| crystal | space group | theory | V/N [Å3/atom] | measured |
|---|---|---|---|---|
| cubic TiGa3 | Pm-3m | SCAN | 15.2 | TiGa3 (I4/mmm): volume = 15.67 Å³/atom (diffraction) |